Computed values

Y2TaNbO8 (Immm) by r²SCAN -> volume 13.3 Å³/atom
tetragonal TiNb3CN3 (P4/mmm, no. 123), -1% biaxial strain in the (001) plane by PET-OMat-S (machine-learned potential) -> volume 10.7 Å³/atom
tetragonal LiNaO (P4/nmm, no. 129), -1.6% biaxial strain in the (001) plane by WC -> volume 10.1 Å³/atom
cubic CsPbBr3 (Pm-3m, no. 221), +1% biaxial strain in the (111) plane by SCAN -> volume 41.7 Å³/atom; vs measured: unstrained CsPbBr3 (Pm-3m): volume 40.45 Å³/atom (diffraction)
cubic RbSrLaTeO6 (F-43m, no. 216), -1.6% biaxial strain in the (111) plane by GGA-PBE (remark: doubtful: the cells may differ in a second way, such as a distortion that only some of them made, so their differences needn't come from the stated change) -> volume 16.2 Å³/atom
cubic CuNi2O4 (Fd-3m, no. 227), +1.6% biaxial strain in the (001) plane by MACE-MPA-0 (machine-learned potential) -> volume 10.1 Å³/atom
orthorhombic ZrTiGe2Si2 (F222, no. 22), +1.5% biaxial strain in the (001) plane by PET-OMat-S (machine-learned potential) -> volume 16.8 Å³/atom
Hf3CN (R-3) by GGA-PBE -> volume 14.5 Å³/atom
tetragonal BaCa2PAs (P4mm, no. 99) by PET-OMat-S+D3(BJ) (machine-learned potential) -> volume 35.3 Å³/atom
cubic CsPbCl3 (Pm-3m, no. 221) by LDA -> volume 33.5 Å³/atom; vs measured: volume 35.22 Å³/atom (diffraction)
SiGe (Pmm2) by MACE-MPA-0 (machine-learned potential) -> volume 21.7 Å³/atom
zircon-type ZrSiO4, +1.5% biaxial strain in the (001) plane by GGA-PBEsol -> volume 11.2 Å³/atom; vs measured: unstrained ZrSiO4 (I41/amd): volume 10.90 Å³/atom (diffraction)
tetragonal SnCdSe2 (P4/mmm, no. 123), -2.4% uniaxial strain along [001] by PET-OMAD-S (machine-learned potential) -> volume 23.8 Å³/atom
monoclinic La2YCu3O6 (C2/m, no. 12) by GGA-PBEsol -> volume 16.8 Å³/atom
In3GaSe4 (I-42m) by GGA-PBEsol -> volume 25.5 Å³/atom
cubic K2TaSbO6 (Fm-3m, no. 225) by MACE-MPA-0 (machine-learned potential) -> volume 13.0 Å³/atom
orthorhombic Ni5AgSn2 (Amm2, no. 38), at 5 GPa by GGA-PBEsol -> volume 13.0 Å³/atom
cubic NbFeCoSi (F-43m, no. 216), +3% uniaxial strain along [110] by CHGNet 0.3.0 (machine-learned potential) -> volume 12.6 Å³/atom
W2MoO9 (Cmmm), +1% biaxial strain in the (001) plane by PET-OMAD-S (machine-learned potential) -> volume 15.3 Å³/atom
orthorhombic Nb3VO8 (Cmmm, no. 65), -1.2% uniaxial strain along [001] by GGA-PBEsol -> volume 11.2 Å³/atom
orthorhombic MoSeTe (Amm2, no. 38) by rev-vdW-DF2 -> volume 22.8 Å³/atom
ZnSiN2 (P3m1) by PET-MAD-S 1.6+D3(BJ) (machine-learned potential) -> volume 10.3 Å³/atom
tetragonal NaBiS2 (I41/amd, no. 141), +2% biaxial strain in the (001) plane by PET-MAD-S 1.6 (machine-learned potential) -> volume 24.1 Å³/atom
WMo (Cmme), +1.6% biaxial strain in the (001) plane by SevenNet-0 (machine-learned potential) -> volume 16.2 Å³/atom